First-principles data

compound & space group & case & lab value & theory & remark & result \\
\hline
Cs$_2$LiScCl$_6$ & P$\bar{3}$m1 & - & - & r²SCAN+SOC & - & theoretical band gap 4.41 eV \\
γ′-GaSe & - & - & GaSe (P-6m2): thermal conductivity = 2 W/(m K) (single crystal, along c, 300 K, read from curves of Guseinov & Rasulov 1966); GaSe (phase not stated): thermal conductivity = 9 W/(m K) (in the basal plane) & rVV10 & - & lowest optical phonon at the zone centre (negative if imaginary) 55.49 cm⁻¹; mean lattice thermal conductivity at 300 K 11.04 W/(m K); lattice thermal conductivity across the c axis at 300 K 15.56 W/(m K); mean lattice thermal conductivity at 300 K with a single isotope of each element 11.46 W/(m K) \\
Nb$_2$PdPt$_5$ & C222 & - & - & RPA@r²SCAN & - & energy of mixing from NbPd3 and NbPt3 in the I4/mmm structure -11.67 meV/atom \\
Ga$_5$Al$_3$Sb$_2$As$_6$ & Amm2 & - & - & PBEsol & - & volume 24.1 Å³ per atom \\
CaNiSi$_2$ & P6$_3$/mmc & - & - & MACE-MPA-0 (machine-learned potential) & - & formation energy -0.56 eV per atom \\
Cs$_4$PI & R$\bar{3}$m & - & - & PET-OMat-S (machine-learned potential) & - & shear modulus (Hill average) 2.03 GPa; Young's modulus (Hill average) 5.48 GPa; elastic constant C11 10.69 GPa; elastic constant C12 6.62 GPa; elastic constant C13 3.85 GPa; elastic constant C33 7.61 GPa \\
Pd$_2$In$_3$ & P$\bar{3}$m1 & - & - & PBEsol & without LO-TO splitting & highest zone-center phonon frequency 180 cm⁻¹ \\
Co2TaAl3 & Cmmm & - & - & PBEsol & - & lowest optical phonon at the zone centre (negative if imaginary) 73.01 cm⁻¹ \\
HfZr3O8 & Pm & - & - & r²SCAN & - & volume 10.1 Å³ per atom \\
La$_2$CoSn & R3m & +1.6% (11$\bar{2}$0) biaxial strain, out-of-plane dimension fixed & - & r²SCAN & - & lowest optical phonon at the zone centre (negative if imaginary) 86.14 cm⁻¹ \\
LiZrPtGa & F$\bar{4}$3m & - & - & PBEsol & - & lowest optical phonon at the zone centre (negative if imaginary) 157.4 cm⁻¹; mean lattice thermal conductivity at 300 K 9.416 W/(m K); mean lattice thermal conductivity at 300 K with a single isotope of each element 9.675 W/(m K); mean electronic relative permittivity 17.61; long-wavelength refractive index (mean over directions) 4.196; birefringence (extraordinary less ordinary index) 0.000 \\
LiHg$_2$TlSe$_4$ & I$\bar{4}$2m & - & - & r²SCAN & - & volume 28.4 Å³ per atom \\
Al$_7$As$_4$Sb$_3$ & R3m & - & - & SevenNet-0 (machine-learned potential) & - & elastic constant C44 19.47 GPa; Poisson's ratio (Hill average) 0.324; Vickers hardness (empirical estimate) 3.363 GPa; longitudinal speed of sound in a polycrystal 4.701 km/s; transverse speed of sound in a polycrystal 2.400 km/s; elastic Debye temperature 269.6 K \\
SrAlGaB2O7 & R3 & -1.5% biaxial strain in the (0001) plane & - & HSE06 & without LO-TO splitting & highest zone-center phonon frequency 1319 cm⁻¹ \\
MgAgBi & P63mc & - & - & HSE06 & - & formation energy -0.12 eV per atom \\
fluorite CaF$_2$ & - & - & shear modulus = 42.74 GPa (fluorite, 298 K, Hill average of single-crystal constants, pulse ultrasonic), Young's modulus = 108 GPa (cubic, 293 K, polycrystal average from single-crystal data), C11 = 164.4 GPa (cubic, single crystal, 298 K), C12 = 47 GPa (single crystal, 298 K), C44 = 34.7 GPa (fluorite, single crystal, 293 K, ultrasonic), Poisson's ratio = 0.28 (fluorite) & r²SCAN & - & shear modulus (Hill average) 44.74 GPa; Young's modulus (Hill average) 115.3 GPa; elastic constant C11 171.1 GPa; elastic constant C12 50.66 GPa; elastic constant C44 36.60 GPa; Poisson's ratio (Hill average) 0.288 \\
Mo4Ir3Pt & Cmm2 & - & - & r²SCAN & - & formation energy -0.35 eV per atom \\
SrMgZnGa$_2$ & I$\bar{4}$m2 & - & - & PBEsol & without LO-TO splitting & highest zone-center phonon frequency 250 cm⁻¹ \\
La$_3$Cd$_2$Sn$_2$ & Immm & - & - & PBEsol & - & bulk modulus 54 GPa \\
Ag$_3$AuAl$_4$ & I4mm & - & - & r²SCAN & - & volume 16.5 Å³ per atom \\
Nb$_3$P$_2$ & P4/mbm & - & - & PBEsol & - & formation energy -0.87 eV per atom \\
KCl$_2$F & P4/mmm & fixed RbCl$_2$F cell & - & r²SCAN & - & mean distance to the nearest neighbour 2.338 Å; mean distance from the K site to its 4 nearest neighbours 2.793 Å \\
GaAl$_4$Sb$_5$ & Imm2 & - & Al0.8Ga0.2Sb (alloy, F-43m): band gap = 1.49 eV (300 K, cast ingot, p-type 8.6e17 to 2.8e18 cm-3, optical) & PBEsol & - & theoretical band gap 0.91 eV \\
AlAs & P4$_2$/mnm & -3.6% uniaxial deformation along [110], cell otherwise fixed & unstrained AlAs (zincblende, F-43m): band gap = 2.15 eV (300 K, indirect) & HSE06 & - & theoretical band gap 1.92 eV \\
Rb$_2$NbSeI$_2$Br$_3$ & Fmm2 & - & - & PBEsol & - & formation energy -1.26 eV per atom \\
Hf5BN4 & I4/m & at 6 GPa & - & PBEsol & - & density of states within about 0.2 eV of the Fermi level 0.248 states/eV per atom \\
Cd$_4$Zn$_2$Al & I4/mmm & - & - & mBEEF & - & density of states within about 0.2 eV of the Fermi level 0.345 states/eV per atom \\
Co$_2$AlGe & P4/mmm & - & - & optB88-vdW & - & net magnetic moment 0.30 μB per atom \\
As$_2$S$_3$ & C2/m & - & - & r²SCAN+D3(BJ) & - & mean distance from the S site to its first shell of neighbours 2.457 Å \\
SiHF$_3$ & Cmc2$_1$ & pressurized to 4.5 GPa & - & HSE06+D3 & - & theoretical smallest direct gap 10.19 eV \\
CdMg$_4$S$_2$Te$_3$ & Cm & - & - & r²SCAN & - & volume 29.3 Å³ per atom \\
Ta$_2$MnRu & Fm$\bar{3}$m & - & - & PBEsol & without LO-TO splitting & highest zone-center phonon frequency 210 cm⁻¹ \\